Calculated properties

B20 ruthenium monosilicide, ε_biax = +2.25% in the (001) plane, all other strains zero; HSE12s; computed direct band gap: 0.781 eV [lab value: unstrained RuSi (P213): band gap 0.31 eV (activated resistivity)]
Ga3B2As5 in Imm2, #44; HSE06 hybrid DFT; computed direct band gap: 1.365 eV
stannite Cu2CdSnS4 in I-42m, +2.4% uniaxial strain along [100]; mBJ; computed direct band gap: 0.524 eV [lab value: unstrained Cu2CdSnS4 (tetragonal, I-42m): band gap 1.4 eV]
ordered Ga0.25Al0.75N in Amm2, #38, ε_biax = -1.5% in the (001) plane, all other strains zero; HSEsol; computed direct band gap: 4.449 eV [lab value: Ga0.25Al0.75N (alloy, wurtzite, P63mc): band gap 5.25 eV (film, 300 K, deep-UV photoluminescence)]
ZnNaRbS2 in C2/c, #15, same cell size and shape as CsNaZnS2; DFT (PBEsol); computed direct band gap: 2.138 eV
Ag2HgSnSTe3 in Cm, at 6 GPa; r2SCAN meta-GGA; computed direct band gap: 0.695 eV
TiSr2O3F2 in P4/nmm, #129; HSE06 hybrid DFT; computed direct band gap: 4.698 eV
ordered Ge0.25Si0.75 in I-42d, #122; HISS+SOC; computed direct band gap: 1.426 eV
ordered In0.25Ga0.75P0.5As0.5 in Pm, #6; vdW-DF3-opt2; computed direct band gap: 0.236 eV
SnGeSi4 in P3m1, #156; DFT-LDA (remark: doubtful: the gap is so narrow that the bands may be crossed or inverted); computed direct band gap: 0.171 eV
ordered In0.5Ga0.5As0.5Sb0.5 in P-4m2, #115; HSE06 hybrid DFT; computed direct band gap: 0.215 eV
Al3P2As in Imm2, #44, under an applied pressure of 3 GPa; r2SCAN meta-GGA; computed direct band gap: 1.859 eV
SnTiBa2O6 in Fm-3m, #225, under an applied pressure of 3 GPa; r2SCAN meta-GGA; computed direct band gap: 3.553 eV
BSi2P in I-42d, #122, under an applied pressure of 12 GPa; DFT (PBEsol) (remark: doubtful: the gap is so narrow that the bands may be crossed or inverted); computed direct band gap: 0.052 eV
BeCdZn2S4 in R3m, +3% biaxial strain in the (0001) plane, other dimensions held; DFT (PBEsol); computed direct band gap: 1.672 eV
zirconium orthogermanate in I41/a, #88, -0.75% (001) biaxial strain; DSH; computed direct band gap: 7.348 eV